Computed values

1. sodium niobium oxide NaNbO3 (Pmn2_1): hybrid DFT (HSE06) computed least direct gap 3.77 eV, computed band gap with spin-orbit coupling 3.76 eV; vs expt.: NaNbO3 (Pbcm): smallest direct gap 4.45 eV (295 K, spectroscopic ellipsometry), band gap 3.4 eV (approximate typical value)